compound; space group; case; functional; remark; result; experiment
fluorite cerium(IV) oxide; -; under biaxial strain of +1% in the (111) plane; LAK; -; cell volume per atom 14 Å^3/atom; unstrained CeO2 (Fm-3m): volume 13.18 Å³/atom (298 K, diffraction)
FeCoPd; P3m1; -; SevenNet-0 (machine-learned potential); doubtful: it relaxed to a cell whose proportions differ from the given one's by over 8%; lowest optical-branch frequency at the BZ center (negative for an imaginary mode) 33.41 cm^-1; -
WMo2VTe8; Pm; under biaxial strain of +0.5% in the (001) plane; PBE+D3(BJ); -; "longest Te bond length in the first coordination shell 2.821 Å; out-of-plane strain normal to (001) -0.371 %"; -
ordered YSc0.5Ga0.5N2; R3m; -; r2SCAN meta-GGA; -; harmonic mean of the directional hole effective masses 0.606 mₑ; -